Al1 O3 Y1 (space group Pnma)
functional: HSE06 hybrid DFT
calculated bandgap: 7.4 eV

Ru1 Ti2 (space group P4/mmm)
functional: rev-vdW-DF2
calculated bandgap: 0.0 eV

Ba2 Bi2 Sr1 (space group P-3m1)
functional: GGA-PBEsol
remark: doubtful: the gap is so narrow that the bands may be crossed or inverted
calculated bandgap: 0.1 eV

FePtNi (space group I4mm), +1.6% biaxial strain in the (110) plane
functional: MS1
calculated bandgap: 0.0 eV

Ga1 Li1 Pt1 Zr1 (space group F-43m)
functional: HSE06 hybrid DFT
calculated bandgap: 1.8 eV

Nb6CN5 (space group P-6m2)
functional: PBEsol+DMFT
calculated bandgap: 0.0 eV

HfZrN2O (space group I4mm), +1% uniaxial strain along [110]
functional: HSE06 hybrid DFT
calculated bandgap: 2.5 eV

Cu1 In4 (space group Pm-3m)
functional: HISS+SOC
calculated bandgap: 0.0 eV

F3 H1 Si1 (space group Cmc21), at 1.5 GPa
functional: HSE06+D3
calculated bandgap: 10.2 eV

ordered In0.2Ga0.8P (space group I-4m2)
functional: GW (G0W0@r²SCAN)
calculated bandgap: 2.2 eV

Br1 S1 Sb1 (space group C2/m)
functional: HSE06+D3(BJ)
calculated bandgap: 2.1 eV
measured: Br1 S1 Sb1 (Pnma): band gap = 2.22 eV

Be1 O1 (space group P42/mnm), -2% uniaxial strain along [110]
functional: MN15
calculated bandgap: 10.8 eV
measured: unstrained Be1 O1 (P63mc): band gap = 10.5 eV (300 K, average over anisotropy)

S2 Sb1 (space group C2/m), +1% biaxial strain in the (001) plane
functional: HSE06+D3(BJ)
calculated bandgap: 1.2 eV

Mo1 O2 S2 Tl2 (space group C2/c)
functional: GGA-PBEsol
calculated bandgap: 1.8 eV

ordered Zn0.5Hg0.5S0.25Se0.5Te0.25 (space group Pmm2)
functional: PBE0
calculated bandgap: 1.5 eV

O6 P2 Pd1 (space group Pmna), +3% uniaxial strain along [100]
functional: r²SCANh
calculated bandgap: 3.2 eV